| Crystal | Symmetry | Case | measured | Method | Result |
|---|---|---|---|---|---|
| Ba₂Zr₂O₅ | P4/mmm, #123 | - | - | r2SCAN meta-GGA | formation energy from the elements -3.27 eV atom⁻¹ |
| LaCuAl₃ | I4mm, #107 | - | - | phonons alone in r²SCAN, at 300 K | mean free path of conduction electrons at 300 K with the r2SCAN meta-GGA 15.6 nm |
| Rb2ScReO6 | Fm-3m | - | - | r2SCAN meta-GGA | formation energy from the elements -2.38 eV atom⁻¹ |
| Na₄Cr₂O₈·3H₂O | Fdd2, #43 | - | - | r2SCAN meta-GGA | formation energy from the elements -1.67 eV atom⁻¹ |
| Sc₃B₂ | P6̄m2, #187 | - | - | r2SCAN meta-GGA | V/N 15.8 Å³ per atom |
| RbCu2VS4 | Ama2 | - | - | r²SCAN+rVV10 | D_calc 3.67 g/cc; energy relative to competing phases -20 meV atom⁻¹; E_coh per atom 4.27 eV atom⁻¹ |
| PtCuBe₄ | F4̄3m, #216 | - | - | isotropic Eliashberg theory in PBEsol | isotropic Eliashberg T_c 0.0 K |
| Cs₄PdGa₅ | I4mm, #107 | - | - | r2SCAN meta-GGA | magnetization M 0.00 μB per atom |
| BaPtP | P2₁3, #198 | - | - | r²SCAN+rVV10 | solar absorptance of a flat surface 58 %; −Re(ε)/Im(ε) at a wavelength of 633 nm 0.00; R at 633 nm 37 %; daylight transmittance at a film thickness of 10 nm 33 %; reflectance contrast between polarisations at 633 nm 0 points; second-highest principal plasma energy divided by the highest 1 |
| AgO | P6222 | - | - | r2SCAN meta-GGA | hyperbolic bandwidth 0.00 eV; C* 14; L* 63; a* value 10; colour coordinate b* -10; lowest plasma energy E_p over electric-field directions 3.25 eV |
| Hg₂In₄SeS₇ | R3m, #160 | start: r²SCAN | - | G0W0 from r²SCAN | lowest direct r2SCAN+G0W0 bandgap 1.40 eV; energy of the minimum direct gap above E_g in r²SCAN-based G₀W₀ 0.11 eV |
| IBr2Cl | P21/m | - | - | r²SCAN+rVV10 | D_calc 4.14 g/cc; energy relative to competing phases 34 meV atom⁻¹; E_coh per atom 1.55 eV atom⁻¹ |
| BaC₄O₄ | I4̄m2, #119 | - | - | r2SCAN meta-GGA | D_calc 2.90 g/cc; E_coh per atom 6.05 eV atom⁻¹ |
| NaBO₂ | R3̄c, #167 | - | - | r2SCAN meta-GGA | electronic contribution to the dielectric constant 1.84; lowest optical phonon frequency -90 cm^-1; frequency of the highest optical mode at the Γ point (LO–TO splitting included) 1565 cm^-1 |
| ThP₂S₆ | P4₂/m, #84 | - | - | r²SCAN+rVV10 | smallest principal value of the lattice thermal conductivity tensor at 300 K from r²SCAN with van der Waals interactions 1.72 W/(m·K); r2SCAN BTE coherent share of κ_lat at 300 K 5 %; mean fractional phonon linewidth ⟨Γ/ω⟩ at T = 300 K from vdW-corrected r²SCAN 1.9 %; r2SCAN+rVV10 anisotropy ratio (max/min) of the lattice thermal conductivity at 300 K 1.3; Λ_50 at 300 K (phonon BTE, r2SCAN) 50.5 nm; Tr(κ_L)/3 of the isotopically pure material at 300 K (BTE, r2SCAN functional) 1.87 W/(m·K) |
| AgI | P3̄m1, #164 | - | AgI (β): density 5.67 g/cm³ (β form or βγ mixture at ordinary temperature) | r²SCAN+D4 | D_calc 5.99 g/cc; energy relative to competing phases -88 meV atom⁻¹ |
| KAg₂As | P4/nmm, #129 | gap: own, wavelength: 589, thickness: 500 | - | r2SCAN meta-GGA | computed offset of the absorption edge above E_g 0.07 eV; computed Kane energy E_P of the lowest direct interband transition 7.40 eV; RI at 589 nm 3.37; birefringence (λ = 589 nm) 0.467 |
| La3HfSb5 | P63/mcm | - | - | r²SCAN+rVV10 | formation energy from the elements -1.22 eV atom⁻¹ |
| Yb2SnH2 | I4/mmm | - | - | r2SCAN meta-GGA | formation energy from the elements -0.80 eV atom⁻¹ |
| K2NiF4-type Ba₂PbO₄ | - | - | - | HSE06 hybrid DFT | magnetization M 0.00 μB per atom |
| MgCd₂TeO₆ | P2₁/c, #14 | - | - | r2SCAN meta-GGA | formation energy from the elements -1.66 eV atom⁻¹ |
| SbAsO4 | P21/m | - | - | r²SCAN, of the electrons alone, at long wavelengths | birefringence 0.254; refractive index n 1.979 |
| CsSbAsF₇ | P1̄, #2 | - | - | r2SCAN meta-GGA | formation energy from the elements -2.54 eV atom⁻¹ |
| Ta₃Sb | Pm3̄n, #223 | - | superconducting temperature 0.67 K (in a somewhat non-stoichiometric sample, from the heat capacity, on a sintered polycrystal) | isotropic Eliashberg theory in PBEsol | isotropic Eliashberg T_c 0.0 K |